Formula; Space group; System; Method; Remark; Result; observed
Mn₃Co₃Si₂; #115; -; LDA; -; net magnetic moment 1.12 μB/atom; -
Nb2C; P-3m1; +0.75% uniaxial strain along [11-20]; PBEsol; -; density of states within about 0.2 eV of the Fermi level 0.453 states/eV per atom; -
CaC2-type SrC₂; -; -; rSCAN; -; volume 19.0 Å³/atom; volume = 19.09 Å³/atom (diffraction)
LaGa₂; #191; +1% biaxial strain in the (0001) plane, other dimensions held; revPBE+D3(BJ); -; "density of states within about 0.2 eV of the Fermi level 0.494 states/eV per atom; mean Fermi velocity 5.203 10⁵ m/s; energy relative to the unstrained cell 2.956 meV/atom; mean in-plane stress, positive in tension 1.983 GPa"; -
Mg3CdO4; Pm-3m; -; GW (G₀W₀@PBE); -; calculated smallest direct gap 4.908 eV; -
PbTi₂SnO₆; #123; at 3 GPa; TPSS; -; calculated band gap 1.22 eV; -
Ga₂BP₃; #9; -; LDA; without LO-TO splitting; highest zone-center phonon frequency 690 cm-1; -
8H-SiC; P63mc; -1% biaxial strain in the (0001) plane; PBEsol; -; "energy relative to the unstrained cell 3.989 meV/atom; mean in-plane stress, positive in tension -6.205 GPa"; -
Ta₂O₅; #139; at 2 GPa; PBE; -; volume 18.7 Å³/atom; Ta2O5 (Pmmm) at ambient pressure: volume = 12.73 Å³/atom (diffraction)
Ga₃P₂As; #119; -; GW (G₀W₀@PBE); -; calculated band gap 1.95 eV; -
AuCu₇O₄; #10; -; HSEsol; -; calculated band gap 1.77 eV; -
TlInAsBr; Fmmm; +1% biaxial strain in the (100) plane; PBEsol; -; "density of states at the Fermi level 0.197 states/eV per atom; energy relative to the unstrained cell 0.288 meV/atom; mean in-plane stress, positive in tension 0.365 GPa"; -